When NaLiTaNbO6 in R3, rhombohedral ((11-20) in-plane biaxial strain of -1.5%) is calculated with GGA-PBE, the V/N is 11.5 Å³/atom.
When HfWO4 in P21, monoclinic (ε_[100] = +1.2%, uniaxial) is calculated with PET-OMAD-S (machine-learned potential), the V/N is 10.8 Å³/atom.
We ran LDA on Pb2SnGe in P-4m2, tetragonal (ε_[110] = -1%, uniaxial) and found that its V/N is 32.1 Å³/atom.
We ran PET-MAD-S 1.6 (machine-learned potential) on VS in Pnma, orthorhombic and found that its V/N is 13.7 Å³/atom. As measured, it has a volume of 14.11 Å³/atom (diffraction).
We ran r2SCAN+D3(BJ) on ScInN2 in Pmn21, orthorhombic (ε_[001] = +2.4%, uniaxial) and found that its V/N is 14.9 Å³/atom.
When Ta2SSe3 in R3m, rhombohedral ((0001) in-plane biaxial strain of +1.5%) is calculated with PBE+D3(BJ), the V/N is 21.1 Å³/atom.
When TiNb3Mo2C3 in P3m1, trigonal is calculated with r²SCAN, the V/N is 13.3 Å³/atom.
When TiW2ZrSi4 in Pmm2, orthorhombic is calculated with GGA-PBE, the V/N is 15.8 Å³/atom.